Simulation summary

Li5HF4 [R-3m] was studied in r²SCAN, where its reciprocal of the direction-averaged inverse hole effective mass equals 1.575 m_e.
K2Ga2As3 [P21/c] (+2.25% uniaxial strain along [100], other dimensions held) was studied in r²SCAN, where its reciprocal of the direction-averaged inverse hole effective mass equals 0.397 m_e, its strain energy equals 3.043 meV atom⁻¹ and its σ_uniaxial (tensile > 0) equals 1.614 GPa.
Within vdW-DF3-opt1, Cs3PSeS2 [Cc] (remark: doubtful) is found to have a reciprocal of the direction-averaged inverse hole effective mass of 2.178 m_e.
BeZn3Se4 [P-43m] was studied in GLLB-SC, where its reciprocal of the direction-averaged inverse hole effective mass equals 0.347 m_e.
Within r²SCAN+rVV10, BiSbSe2Te [P3m1] is found to have a reciprocal of the direction-averaged inverse hole effective mass of 0.653 m_e.
orthorhombic LaTaO4 (+3% uniaxial strain along [100], other dimensions held) was studied in PBEsol (remark: doubtful), where its reciprocal of the direction-averaged inverse hole effective mass equals 2.532 m_e.
Within r²SCAN, LaTiNO2 [I212121] (remark: doubtful) is found to have a reciprocal of the direction-averaged inverse hole effective mass of 0.929 m_e.
C22H2F10O2Se3 [P-1] was studied in optB86b-vdW, where its reciprocal of the direction-averaged inverse hole effective mass equals 7.072 m_e.
Within LDA, AuSbO2 [C2/m] is found to have a reciprocal of the direction-averaged inverse hole effective mass of 1.976 m_e.
Ba2LaTaO6 [C2/m] (-1% uniaxial strain along [100]) was studied in PBEsol (remark: doubtful), where its reciprocal of the direction-averaged inverse hole effective mass equals 1.366 m_e.
wurtzite-stannite Cu2CdGeS4 (+1.6% uniaxial strain along [001], other dimensions held) was studied in r²SCAN, where its reciprocal of the direction-averaged inverse hole effective mass equals 0.470 m_e, its strain energy equals 1.973 meV atom⁻¹ and its σ_uniaxial (tensile > 0) equals 2.231 GPa.
Li2CaMgF6 [R3] was studied in vdW-DF (remark: doubtful), where its reciprocal of the direction-averaged inverse hole effective mass equals 2.829 m_e.
Mg2PbZnTe4 [Pm] was studied in r²SCAN (remark: doubtful), where its reciprocal of the direction-averaged inverse hole effective mass equals 0.390 m_e.
Within PBEsol, KAg3HfTe4 [P-43m] is found to have a reciprocal of the direction-averaged inverse hole effective mass of 0.495 m_e, a C11 of 41.85 GPa, a C12 of 25.42 GPa and a C44 of -4.99 GPa.
As2S2Se [R3m] (-0.5% biaxial strain in the (0001) plane) was studied in rev-vdW-DF2, where its reciprocal of the direction-averaged inverse hole effective mass equals 0.590 m_e, its strain energy equals 0.467 meV atom⁻¹ and its average in-plane stress (tensile positive) equals -0.677 GPa.
AlS [Cmcm] (on the lattice of GaS) was studied in LDA, where its reciprocal of the direction-averaged inverse hole effective mass equals 0.529 m_e.
Within rev-vdW-DF2, TiS3 [P21/m] (+3% shear strain between [010] and [001]) (remark: doubtful: the gap is so narrow that the bands may be inverted) is found to have a reciprocal of the direction-averaged inverse hole effective mass of 0.700 m_e. As measured, unstrained TiS3 (P21/m) has a hole mass of 0.37 m_e (along a, nano-ARPES).
Within TASK, RbGaTe2 [Ama2] is found to have a reciprocal of the direction-averaged inverse hole effective mass of 0.938 m_e.
Ag2HgGeS2Se2 [Fmm2] was studied in r²SCAN (remark: doubtful: the gap is so narrow that the bands may be inverted), where its reciprocal of the direction-averaged inverse hole effective mass equals 0.141 m_e.
Within TM, In2AlGaSe4 [P1] (+1.6% biaxial strain in the (010) plane) is found to have a reciprocal of the direction-averaged inverse hole effective mass of 0.321 m_e.
Within TASK, C4H12I4N2 [P-1] (at 9 GPa) is found to have a reciprocal of the direction-averaged inverse hole effective mass of 1.097 m_e.
Within optB86b-vdW, PCl2 [P-1] is found to have a reciprocal of the direction-averaged inverse hole effective mass of 1.335 m_e.
Sr4PbS5 [I4/mmm] was studied in LAK, where its reciprocal of the direction-averaged inverse hole effective mass equals 0.297 m_e.
C14H18Br2At2N2 [P-1] (at 4.5 GPa) was studied in r²SCAN (remark: doubtful), where its reciprocal of the direction-averaged inverse hole effective mass equals 1.263 m_e.
Zn3Se2Te [I-4m2] (+3% uniaxial strain along [100]) was studied in MN15-L, where its reciprocal of the direction-averaged inverse hole effective mass equals 0.288 m_e and its optical transition energy (median) equals 5.404 eV.
Within TPSS, MgSiN2 [Cm] (on the lattice of MgGeN2) (remark: doubtful) is found to have a reciprocal of the direction-averaged inverse hole effective mass of 1.437 m_e.
Rb4Te3Se [Pm] (+3% biaxial strain in the (001) plane) was studied in r²SCAN, where its reciprocal of the direction-averaged inverse hole effective mass equals 0.718 m_e, its strain energy equals 4.905 meV atom⁻¹ and its average in-plane stress (tensile positive) equals 0.634 GPa.
Within HSE06, Sr2LiAuO4 [P4/mmm] (remark: doubtful: two programs disagree under PBEsol) is found to have a reciprocal of the direction-averaged inverse hole effective mass of 1.336 m_e.
La4PtO8 [Cmmm] (at 6 GPa) was studied in PBEsol (remark: doubtful: two programs disagree under PBEsol), where its reciprocal of the direction-averaged inverse hole effective mass equals 6.090 m_e.
LiScHf2O6 [R3] (on the lattice of LiScPb2O6) was studied in vdW-DF (remark: doubtful), where its reciprocal of the direction-averaged inverse hole effective mass equals 3.238 m_e.
Within PBEsol, YLuH2O2S2 [Pm] (+2.4% biaxial strain in the (001) plane) is found to have a reciprocal of the direction-averaged inverse hole effective mass of 1.066 m_e, an optical transition energy (median) of 6.387 eV, a strain energy of 6.880 meV atom⁻¹ and an average in-plane stress (tensile positive) of 3.266 GPa.
Sr2CN2F2 [P-3m1] was studied in r²SCAN (remark: doubtful), where its reciprocal of the direction-averaged inverse hole effective mass equals 6.356 m_e.